PBEsol+D3(BJ) gives a (10-10) film of InGaAlAs3 (about 7 Å thick (on the ordered crystal's own axes), with Sb for the outermost As) an ionization potential of 4.06 eV.
Experiment gives bulk Lu2S3 (R-3c) a band gap of 3.2 eV. HSE06@PBE gives a (0001)-oriented corundum-type lutetium sulfide surface (9.0 Å thick film) a calculated band gap of 3.59 eV.
B3LYP gives Na2AgIn3S6 (C2/m) (remark: doubtful: it includes the strain energy of another functional's geometry) an energy of mixing from NaInS2 and AgInS2 in the R-3m structure of -9.054 meV/atom.
DFT (PBEsol) gives a (110)-oriented tetragonal MnAuZn<sub>2</sub> surface (P4/mmm) (7.8 Å thick film) a density of states within about 0.2 eV of the Fermi level of 0.581 states/eV per atom, a spin polarisation near the Fermi level of -37.48 % and a largest spin moment on one atom of 3.409 μB.
DFT (PBE) predicts that an isolated sheet of ScBiSb<sub>2</sub>Te<sub>6</sub> (remark: doubtful) has an electron affinity of 4.47 eV.
DFT-LDA gives monoclinic Ge<sub>2</sub>SeTe (Cm) a calculated widest gap near the Fermi level of 0.314 eV and a calculated gap between filled and empty levels of 0.314 eV.
r2SCAN meta-GGA gives rock-salt strontium telluride a volume of 37.6 Å³ per atom.
DFT (PBEsol) predicts that a neutral cesium vacancy defect in tetragonal Cs<sub>2</sub>NiO<sub>2</sub> (I4/mmm) (cell size N<sub>atoms</sub> = 25) has a largest spin moment on one atom of 1.068 μB.
DFT (PBEsol) gives a neutral Ge vacancy (site 4 of 4) in SiGe (P1) (32-atom cell) a mean outward shift of the defect site's first shell of neighbours of -0.387 Å and a largest shift of a host atom of 0.582 Å.
DFT (PBE) gives AuCoAs2 (P-3m1) a volume of 17.1 Å³ per atom.
r2SCAN meta-GGA gives the (100) surface of NiCu4 (C2/m) (7.1 Å film) a work function of 4.62 eV.
SevenNet-l3i5 (machine-learned potential) predicts that a neutral phosphorus vacancy defect in a sheet of MoPBr (36 atoms per supercell, pure elements as reference) has a defect formation energy of 2.27 eV.
HSE06@PBE predicts that monoclinic HfSiN<sub>2</sub>O (Cm) has a calculated band gap of 4.52 eV.
DFT-LDA predicts that a (110)-oriented CsCl-type nickel monoaluminide surface (6.1 Å thick film) has a density of states within about 0.2 eV of the Fermi level of 0.552 states/eV per atom.
DFT (PBE) gives tetragonal NiFe<sub>7</sub>N<sub>2</sub> (P4/mmm) a density of states within about 0.4 eV of the Fermi level of 0.986 states/eV per atom, a spin polarisation near the Fermi level of -48.36 % and a largest spin moment on one atom of 2.964 μB.
In experiments on LuCl3 (C2/m), the formation enthalpy is -227.8 kcal/mol (298 K, solution calorimetry). r2SCAN meta-GGA predicts that LuCl3 (C2/m) (remark: doubtful: it includes the strain energy of another functional's geometry) has an energy of formation of -2.57 eV per atom.
DFT (PBEsol) gives orthorhombic HfPtSi<sub>2</sub> (Pmc2<sub>1</sub>) a lowest optical phonon at the zone centre (negative if imaginary) of 25.74 cm⁻¹.
PBEsol+D3 predicts that a bismuth-on-tellurium substitution in vulcanite copper monotelluride (Bi doping level: 25%) has a density of states within about 0.4 eV of the Fermi level of 0.357 states/eV per atom.
r2SCAN+D3(BJ) gives an isolated sheet of tetragonal cadmium chloride (P-4m2) (3-layer-thick film) a mean distance to the nearest neighbour of 2.481 Å.
Experiment gives ScAu2 (I4/mmm) a formation enthalpy of -250.2 kJ/mol (high-temperature direct synthesis calorimetry). DFT (PBE) gives tetragonal ScAu<sub>2</sub> (I4/mmm) an energy of formation of -0.84 eV per atom.
As measured, Pt (Fm-3m) has a mean surface energy of 2.28 J/m² (at the melting point). DFT-LDA predicts that a (001)-oriented fcc platinum surface (7.8 Å thick film) has a surface energy of 2.40 J/m².
r2SCAN meta-GGA predicts that Tl3AsSeS2 (Cm) (remark: doubtful) has a mean electronic relative permittivity of 8.792 and a long-wavelength refractive index (mean over directions) of 2.965.
DFT-LDA predicts that a (100)-oriented tetragonal GeSiO<sub>4</sub> surface (P-42<sub>1</sub>m) (4.3 Å thick film) has a calculated smallest direct gap of 3.380 eV.
DFT-LDA gives a titanium-on-scandium substitution (site 1 of 2) in monoclinic Sc<sub>2</sub>InAlN<sub>4</sub> (P2/m) ((001) biaxial strain ε<sub>∥</sub> = -0.5% (ordered-cell indexing), 1 of 8 sublattice sites) a substitution energy of 0.89 eV.